Crystal; Space group; System; Functional; Cell volume per atom [Å3/atom]; experimental value
wurtzite BeTe; P63mc; +0.75% uniaxial strain along [11-20]; PBEsol; 22.2; -
β-HgS; F-43m; -; MACE-MPA-0+D3(BJ) (machine-learned potential); 26.1; volume 25.05 Å³/atom (diffraction)